Calculated properties

Within r²SCAN, CoEuGe<sub>3</sub> (space group I4mm, #107) is found to have an average volume per atom of 18.1 Å³ per atom. Sm2PdO4 (space group Cmce) was studied in r²SCAN, where its average volume per atom equals 13.9 Å³ per atom. Within r²SCAN, Sc2Te3 (space group Fddd) (no spin) is found to have an average volume per atom of 30.4 Å³ per atom. In experiments on Sc2Te3 (Fddd), the volume is 29.41 Å³/atom (298 K, diffraction). Cl<sub>2</sub>CrF (space group Immm, #71) was studied in r²SCAN+rVV10, where its average volume per atom equals 18.7 Å³ per atom.